With WC, we obtain for the Cr-Au compound CrAu2 in I4/mmm, #139 a net magnetic moment μ of 0.00 μB per atom. With DFT (r2SCAN), we obtain for manganese cobalt germanide (Mn2CoGe) in F-43m, #216 (at 8 GPa) (remark: doubtful) a net magnetic moment μ of 0.75 μB per atom. In experiments on Mn2CoGe (F-43m) at ambient pressure, the saturation moment per atom is 0.7475 μB (polycrystal, 5 K, SQUID).